Simulation summary

Ba2Zn2PAsO (No. 8), (010) surface plane, 4.0 Å film / r2SCAN / electron affinity χ 2.29 eV
YB6 (yttrium hexaboride) (No. 221), Cd_{Y}, 1 in 8 / r2SCAN / D(E) averaged from about 0.4 eV below to about 0.4 eV above E_F 0.130 states/eV per atom
GaAl2P2Sb (No. 44), neutral Sb_{Ga}, 30-atom cell, from the pure elements / HSE06 (remark: doubtful: it includes the strain energy of another functional's geometry) / ΔE_f 2.35 eV
hexagonal-diamond Ge (P63/mmc), Be substituting for Ge, 6.25% Be / r2SCAN / reflectance at 589 nm 35.56 % / refractive index at a wavelength of 589 nm 3.813 / optical extinction coefficient at a wavelength of 589 nm 0.708 / refractive index at a wavelength of 193 nm 0.994 / optical extinction coefficient at a wavelength of 193 nm 2.664
PdZn5 (No. 189) / PET-OMAD-S (machine-learned potential) (remark: without LO-TO splitting) / top zone-centre optical mode 223 cm-1
MgNi4O8 (No. 166) / ωB97X (remark: not the ground state) / theoretical widest gap in the density of states around E_F 6.742 eV / theoretical energy gap between occupied and unoccupied states 6.742 eV / maximum site-projected spin moment 1.711 Bohr magnetons
FrAg2CuSe2 (No. 12) / HSE06 / theoretical widest gap in the density of states around E_F 2.819 eV / theoretical energy gap between occupied and unoccupied states 2.819 eV
KRhSe2 (P-3m1), (10-10) surface, 9.9 Å film / HSE06 / electron affinity χ 3.41 eV
VMnFeAl (No. 216), (110) surface plane, 8.0 Å film / PBEsol (remark: doubtful) / D(E) averaged from about 0.2 eV below to about 0.2 eV above E_F 0.883 states/eV per atom / spin polarization around the Fermi energy -32.87 % / maximum site-projected spin moment 2.543 Bohr magnetons
MoCoNi2 (I4/mmm), (100) surface, 7.0 Å film / r2SCAN / avg. NN distance r_NN 2.391 Å / height difference between the highest and lowest nuclei in the film 5.125 Å / shortest nearest-neighbor distance 2.326 Å
ScTi2N3 (No. 71), (010) surface plane, 8.6 Å film / PBEsol / E_surf 1.38 J/m2
Pt8Cu (No. 139), neutral Va_{Pt} (next to 2 Cu and 10 Pt), 27-atom cell / r2SCAN / D(E) averaged from about 0.4 eV below to about 0.4 eV above E_F 1.198 states/eV per atom
ordered Hf0.5Ti0.5N (No. 194) / r2SCAN / D(E) averaged from about 0.4 eV below to about 0.4 eV above E_F 0.114 states/eV per atom
inverse perovskite Ca3SnO, P_{Sn}, 1 in 8 / r2SCAN (remark: doubtful) / net magnetic moment of the simulation cell (spin only) 0.250 Bohr magnetons / maximum site-projected spin moment 0.006 Bohr magnetons
ZrIn2Al (No. 139), Zn_{Al}, 1 in 9 / PBEsol / D(E) averaged from about 0.4 eV below to about 0.4 eV above E_F 0.383 states/eV per atom
Nb2CuC (P63/mmc) / N12 (remark: doubtful: it includes the strain energy of another functional's geometry) / formation energy -0.26 eV atom⁻¹
Sr2H3NO6 (No. 189), Ba_{Sr}, 1 in 4 / r2SCAN / unit-cell edge length a 6.690 Å / c 3.620 Å / mean dopant–neighbour distance over the 15 closest atoms 2.888 Å / volumetric strain based on volume per atom 4.709 %
ZrNbSb (No. 139), (001) surface plane, 7.4 Å film / r2SCAN / D(E) averaged from about 0.2 eV below to about 0.2 eV above E_F 0.544 states/eV per atom
LaScPd2Ga2 (P-3m1) / HSE06 (remark: doubtful: it includes the strain energy of another functional's geometry) / formation energy -0.99 eV atom⁻¹
ordered Cd0.5Hg0.5Te (No. 122), (110) surface plane, 6.9 Å film / BLYP / VBM depth below vacuum 4.80 eV
W4MoS7Se3 (Cm), sheet, 1 layer / LDA (remark: doubtful) / electron affinity χ 4.17 eV
V15W (Cmmm) / PBEsol / bulk modulus B_0 205 GPa
ZrVS4 (Pc), (010) surface, 18.1 Å film / HSE06 (remark: doubtful: it includes the strain energy of another functional's geometry) / E_surf 0.85 J/m2
PtPd4Bi, (010) film, about 8 Å thick (on the ordered crystal's own axes), with Zn for the outermost Pd / PBEsol / theoretical VBM–CBM gap 0.00 eV
TiSi3O8 (No. 143), neutral Si_{i}, 36-atom cell / HSE06 / theoretical widest gap in the density of states around E_F 3.130 eV / theoretical energy gap between occupied and unoccupied states 2.226 eV
U2Rh2In (P4/mbm), (100) surface, 7.5 Å film / BEEF-vdW / theoretical VBM–CBM gap 0.00 eV; vs experiment: bulk U2Rh2In (P4/mbm): band gap = 0 eV (a metal, no gap)
L12 TiRh3, Cr_{Ti}, 1 in 8 / HSE06 / D(E) averaged from about 0.4 eV below to about 0.4 eV above E_F 0.475 states/eV per atom
Ba3NbFe2O9 (No. 164), neutral Va_{Ba} (site 1 of 2), 30-atom cell / r2SCAN / net magnetic moment of the simulation cell (spin only) 16.07 Bohr magnetons / maximum site-projected spin moment 3.503 Bohr magnetons
BaPbAl4S8 (P422) / PBEsol / alloy formation enthalpy from the P4/nbm parent compounds BaAl2S4 and PbAl2S4 4.023 meV/atom
MgCu2Zn4 (No. 139), Mn_{Mg}, 1 in 4 / PBEsol / ΔE_sub 0.75 eV
Y2C2Se (No. 2), B_{C} (site 2 of 2), 1 in 12 / MACE-MPA-0 (machine-learned potential) / ΔE_sub 0.47 eV
FrICl2 (No. 166) / PET-MAD-S 1.6+D3(BJ) (machine-learned potential) / Hill shear modulus 10.69 GPa / Hill-averaged Young's modulus 27.71 GPa / elastic constant C11 37.51 GPa / elastic constant C12 16.69 GPa / elastic constant C13 10.83 GPa / elastic constant C33 53.02 GPa